DFT results

ZrSnSe2Te2 [C2/m] was studied in r2SCAN+D3(BJ), where its V/N equals 28.4 Å^3/atom.
Within vdW-DF-C09, Ba3Bi4O9 [R32] is found to have a V/N of 18.8 Å^3/atom.
Within PBEsol, Be2SnGeP4 [I-4] (remark: without LO-TO splitting) is found to have a highest optical phonon frequency at Γ of 617 cm⁻¹.
LiCu3TiTe4 [P-43m] (+3% biaxial strain in the (111) plane) was studied in PBEsol, where its softest optical mode frequency at q = 0 (negative if unstable) equals 57.57 cm⁻¹, its average high-frequency dielectric constant equals 9.539 and its long-wavelength index of refraction (isotropic average) equals 3.089.
Within PBEsol, GaAl2N3 [Cc] is found to have a softest optical mode frequency at q = 0 (negative if unstable) of 166.5 cm⁻¹, an average high-frequency dielectric constant of 5.013 and a long-wavelength index of refraction (isotropic average) of 2.239. Experiment gives GaAl2N3 (alloy, P63mc) a refractive index of 2.176 (film, in the basal plane, prism coupling at 632.8 nm).
CdPbSeTe [P3m1] was studied in PET-OMat-S (machine-learned potential), where its V/N equals 38.0 Å^3/atom.
Within r2SCAN, Hf2IrAg [P4/mmm] (remark: without LO-TO splitting) is found to have a highest optical phonon frequency at Γ of 176 cm⁻¹.
GdCo2Ge2 [I4/mmm] was studied in SOGGA (remark: not the ground state), where its V/N equals 15.3 Å^3/atom.
Within PET-MAD-S 1.6 (machine-learned potential), Ti2CdC MAX phase is found to have a V/N of 14.8 Å^3/atom.
LaPdZn2 [R3m] was studied in SevenNet-l3i5 (machine-learned potential), where its formation energy per atom equals -0.57 eV per atom.
CaY3Pt4Cd2 [C2] was studied in PBEsol, where its softest optical mode frequency at q = 0 (negative if unstable) equals 51.76 cm⁻¹.
Within r2SCAN+D3(BJ)-ATM, Na3Li2InO4 [C2] (remark: doubtful: it includes the strain energy of another functional's geometry) is found to have a formation energy per atom of -1.61 eV per atom.
ordered Mg0.4Cd0.6Te [I-4m2] was studied in HSE06, where its calculated band gap equals 2.15 eV. As measured, Mg0.4Cd0.6Te (alloy, F-43m) has a band gap of 2.35 eV (film, 5 K).
Within PBEsol, SrZn2Ge2 [P-3m1] (lattice parameters set to SrSn2Ge2 values) is found to have a ρλ along the c-axis of 20.19 10⁻¹⁶ Ω m².
CdHg4Se4Te [I-4m2] was studied in MACE-MPA-0 (machine-learned potential), where its bulk modulus equals 38 GPa.
Within r2SCAN, Si2GeS6 [Fdd2] is found to have a V/N of 26.2 Å^3/atom.